crystal  space group  system  theory  remark  result  measured
KSbTe2  R3m  -  HSE03  -  theoretical bandgap energy 0.90 eV  -
AlFeO3  Amm2  -  r2SCAN meta-GGA  not the ground state; doubtful  volume 10.8 Å³ per atom  AlFeO3 (Pna21): volume = 9.85 Å³/atom (298 K, diffraction)
TaAu5  C2/m  at 9 GPa  r2SCAN meta-GGA  without LO-TO splitting  maximum zone-center phonon frequency (no LO-TO splitting) 174 cm^-1  -
TiSi3C4  No. 156  -  DFT (PBEsol)  -  static k value 15.1  -
Ta2VRh  No. 123  -  OFR2  -  density of electronic states g(E) within roughly 0.2 eV on either side of the Fermi level 0.850 states/eV per atom; Fermi velocity averaged over the Fermi surface 3.354 10⁵ m/s  -
Mg3Pt2Ag  P4/mmm  -  r2SCAN meta-GGA  -  theoretical bandgap energy 0.00 eV  -
HfTi2AlB  No. 123  -  PBEsol+DMFT  -  largest local d moment surviving at long times in the paramagnet 0.145 μ_B; max. instantaneous d moment 1.595 μ_B; quasiparticle mass enhancement 1.154  -
PtAu3  No. 123  -  SCAN+rVV10  -  density of electronic states g(E) within roughly 0.2 eV on either side of the Fermi level 0.396 states/eV per atom; Fermi velocity averaged over the Fermi surface 8.519 10⁵ m/s  -